In4SiO8 in C2/m, at 16 GPa | r2SCAN meta-GGA (remark: doubtful) | orientationally averaged effective hole mass (harmonic average): 4.314 mₑ
CuBS2 in P21, +1.5% uniaxial strain along [001] | HSE06 hybrid DFT | theoretical minimum direct band gap: 2.273 eV | orientationally averaged effective hole mass (harmonic average): 1.353 mₑ | strain energy: 1.495 meV atom⁻¹ | uniaxial stress σ (positive in tension): 1.988 GPa; vs measured: CuBS2 (I-42d): optical gap 3.61 eV (at an unstated temperature, by diffuse reflectance, on a powder)